Compound, Symmetry, Case, Method, Remark, Result, experiment
monoclinic Cu3Ga2LaO6, C2/m, -, vdW-DF-cx, -, cell volume per atom 13.1 Å³ per atom, -
orthorhombic ordered Ge1.5Si1.5C, Pmm2, at 1.5 GPa, N12, -, cell volume per atom 15.2 Å³ per atom, -
Ga3NPSb, P1, -, DFT-HSE06, -, cell volume per atom 19.1 Å³ per atom, -
monoclinic Al6AsP2Sb3, C2/m, -, PET-OMAD-S (machine-learned potential), -, Voigt–Reuss–Hill shear modulus 34.15 GPa; VRH-averaged elastic modulus E 88.99 GPa; Poisson's ratio (Voigt–Reuss–Hill average) 0.303; longitudinal acoustic velocity (polycrystalline average) 5.071 km s⁻¹; polycrystalline transverse sound velocity 2.696 km s⁻¹; elastic Debye temperature θ_D 332.9 K, -
RbMnSe2, I-4m2, -, DFT-PBEsol, -, lowest zone-centre optic mode frequency (negative when imaginary) 75.89 cm^-1, -
tetragonal Al4GaN2P3, I-4m2, +0.8% biaxial strain in the (001) plane, DFT-r2SCAN, -, theoretical minimum direct band gap 0.324 eV, -
cubic Si (silicon), Ia-3, +3.6% shear strain between [001] and [110], SCC-DFTB (tight binding), -, E(ε) − E(0) 3.800 meV atom⁻¹; shear stress σ_s 1.847 GPa, -
Ga3BP4, Amm2, -, PET-OMat-S (machine-learned potential), -, elastic Debye temperature θ_D 476.3 K, -
BaSr2CaTa2O9, P-3m1, -, DFT-r2SCAN, -, cell volume per atom 14.2 Å³ per atom, -
tetragonal AgAuSc, P4/mmm, -, r2SCAN+SOC, -, cell volume per atom 18.3 Å³ per atom, -
orthorhombic Mo4TaW3, Pmmm, -, DFT-r2SCAN, -, cell volume per atom 16.0 Å³ per atom, -
ZrS2, R-3m, -3% biaxial strain in the (0001) plane, HSE06+D3(BJ), -, theoretical VBM–CBM gap 1.27 eV, unstrained ZrS2 (P-3m1): band gap 1.82 eV
rhombohedral K4Sb2Zn, R-3m, -, DFT-PBEsol, -, m_e* 0.23 m0, -
RbCsZnO2, I4mm, -, HISS, -, theoretical minimum direct band gap 4.024 eV, -
orthorhombic PbO (lead monoxide), Pnma, -3% biaxial strain in the (100) plane, rVV10, -, cell volume per atom 18.9 Å³ per atom, "unstrained PbO (P4/nmm): volume 19.68 Å³/atom (77 K, diffraction)"
3C-SiC, F-43m, +0.5% biaxial strain in the (111) plane, DFT-r2SCAN, without LO-TO splitting, highest-frequency Γ mode without LO–TO splitting 796 cm^-1, "unstrained SiC (3C (zinc blende), F-43m): highest zone-centre phonon 797.5 cm⁻¹ (292 K, FTIR reflectance)"
orthorhombic C3NNbTi3, Amm2, -, SevenNet-l3i5 (machine-learned potential), -, lowest zone-centre optic mode frequency (negative when imaginary) 162.6 cm^-1, -
monoclinic Bi3Fe2Ni2SbZr4, C2, -, r2SCAN+rVV10, -, cell volume per atom 19.5 Å³ per atom, -
monoclinic Cl2I2Li3Na, C2, -, DFT-HSE06, -, theoretical VBM–CBM gap 5.20 eV, -
Mn4TlAl, Cmmm, -, PET-OMat-S (machine-learned potential), -, bulk elastic modulus 165 GPa, -
Al3GaP2AsSb, Pmm2, -, DFT-HSE06, -, mass per unit volume 3.680 g/cm³; average nearest-neighbor distance 2.435 Å; lattice constant a 4.025 Å; b-axis lattice constant 8.064 Å; c 5.691 Å; average distance from Ga to its 4 nearest neighbors 2.440 Å, -
hexagonal Ag3Al5, P-6m2, -, WC, doubtful, electronic density of states near the Fermi level (within about 0.2 eV) 0.341 states/eV per atom, -
tetragonal Al2RhRu3Ti2, I-4m2, -, PBEsol+DMFT, -, maximum long-time d-shell magnetic moment in the paramagnetic phase 0.072 μ_B; maximum instantaneous local moment of a d shell 1.524 μ_B; quasiparticle mass renormalisation 1.111, -
orthorhombic Ru2V, Immm, -1.6% biaxial strain in the (100) plane, rev-vdW-DF2, -, electronic density of states near the Fermi level (within about 0.2 eV) 1.382 states/eV per atom; mean Fermi speed 3.391 10⁵ m/s, -